Simulation summary

As$_{2}$Li$_{2}$Ti [P$\bar{3}$m1] by r2SCAN+rVV10 → net magnetic moment μ 0.00 μB/atom
Na3CuO2 [Ibam] by DD-r2SCANH with spin-orbit coupling → excess of the smallest direct bandgap over the fundamental bandgap at the DD-r2SCANH level 0.18 eV
MgSe$_{3}$Zn$_{2}$ [Cmc2$_{1}$] by HSEsol → volume per atom 23.5 Å^3/atom
bcc barium by r2SCAN → formation energy per atom 0.00 eV atom⁻¹
Cr$_{3}$GaO$_{6}$ [R3] by HSE06 → largest site-resolved magnetic moment 2.46 Bohr magnetons, J$_{s}$ 0.36 T, energetic preference for ferromagnetism over the lowest-lying alternative ordering -35 meV per magnetic atom
B$_{8}$BiNb$_{7}$O$_{32}$ [I$\bar{4}$2m] by r2SCANh → calculated energy gap including spin-orbit interaction 3.29 eV, volumetric mass density 5.65 g/cc, ΔE vs. competing phases 32 meV atom⁻¹
Ba4Lu6O13 [Iba2] by HSE06 → calculated smallest direct gap 3.79 eV, calculated energy gap including spin-orbit interaction 3.71 eV
CaRe9Ru50 [Pm] by r2SCAN → net magnetic moment μ 0.00 μB/atom
Ba6Os2ON6 [R-3] by r2SCAN → bulk modulus K 61 GPa
La3CmW6O24 [P1] by HSE06 → calculated E$_{g}$ 5.18 eV
AlB$_{2}$Co$_{2}$ [I4$_{1}$/amd] by r2SCAN (remark: the magnetic order is undecided) → largest site-resolved magnetic moment 0.28 Bohr magnetons, J$_{s}$ 0.00 T, absolute spin polarisation at the Fermi level 0.00 %, energetic preference for ferromagnetism over the lowest-lying alternative ordering -1 meV per magnetic atom
Ba$_{2}$O$_{6}$SrU [Fm$\bar{3}$m] by HSE06 → calculated smallest direct gap 4.29 eV, volumetric mass density 6.58 g/cc, ΔE vs. competing phases 76 meV atom⁻¹
Li$_{3}$Mg$_{4}$NaO$_{16}$Sb$_{4}$ [I$\bar{4}$2d] by r2SCAN → net magnetic moment μ 0.00 μB/atom
tetragonal barium peroxide by HSE06 → calculated smallest direct gap 3.82 eV
AuCuGeRh$_{2}$Zn$_{2}$ [Imm2] by r2SCAN → bulk modulus K 173 GPa
Ge$_{4}$La$_{3}$Ru$_{4}$(001) surface [I4/mmm] by r2SCAN → WF 2.03 eV
NP$_{3}$Sr$_{6}$ [R$\bar{3}$] by HSE06 → calculated E$_{g}$ 1.54 eV
AgAu2Sc2InO6 [C2/m] by G0W0 with spin-orbit coupling → calculated E$_{g}$ 1.98 eV
Cl$_{5}$Cs$_{4}$Cu [Pm] by r2SCAN → formation energy per atom -1.88 eV atom⁻¹
PbO [Im-3] by HSE06 → volume per atom 28.5 Å^3/atom [measured: PbO (P4/nmm): volume = 19.64 Å³/atom (2 K, diffraction)]
Be$_{5}$N$_{4}$Ti [Pnnm], neutral N vacancy, N-rich chemical potentials by r2SCAN → E$_{f}$ 4.94 eV
Na3VCl6 [C2] by HSE06 (remark: the magnetic order is undecided) → largest site-resolved magnetic moment 1.76 Bohr magnetons, J$_{s}$ 0.09 T, energetic preference for ferromagnetism over the lowest-lying alternative ordering 0.0 meV per magnetic atom
rock-salt MnN [Fm-3m] by r2SCAN → calculated E$_{g}$ 0.00 eV
Al$_{4}$C$_{4}$Th [P4/n] by HSE06 → calculated smallest direct gap 0.78 eV, calculated energy gap including spin-orbit interaction 0.60 eV
Bi$_{3}$SbSr$_{8}$Te$_{2}$ [C2] by r2SCAN+rVV10 → volume per atom 36.0 Å^3/atom
corundum-type Ti2O3 [R-3c], (11-20) surface by PBEsol → WF 3.82 eV [measured: Ti2O3 (R-3c): work function = 3.9 eV (single crystal, (10-12) face, UHV cleaved)]
O$_{10}$SrV$_{4}$ [P$\bar{1}$] by r2SCAN+U (remark: the magnetic order is undecided) → net magnetic moment μ 0.13 μB/atom
MgRhVO4 [Imma] by SCAN → net magnetic moment μ 0.00 μB/atom
Ga$_{6}$O$_{14}$Sr$_{5}$ [Cmc2$_{1}$] by r2SCAN → volume per atom 14.8 Å^3/atom
NaWS4 [P2] by r2SCAN+rVV10 → volume per atom 22.3 Å^3/atom
CsOs12Si10Sb2 [P4/mmm] by r2SCAN → mean surface energy of the equilibrium morphology 0.61 J/m2, percentage of total facet area from the dominant form in the equilibrium morphology 76 %, flatness of the crystal's equilibrium form 6.2, elongation of the equilibrium crystal shape 1, degree of sphericity of the equilibrium crystal habit 0.56, ΔE$_{f}$ (5 nm particle) -0.153 eV atom⁻¹
As$_{4}$GeNa$_{2}$Sn$_{3}$ [R3m] by r2SCAN+rVV10 → calculated E$_{g}$ 0.00 eV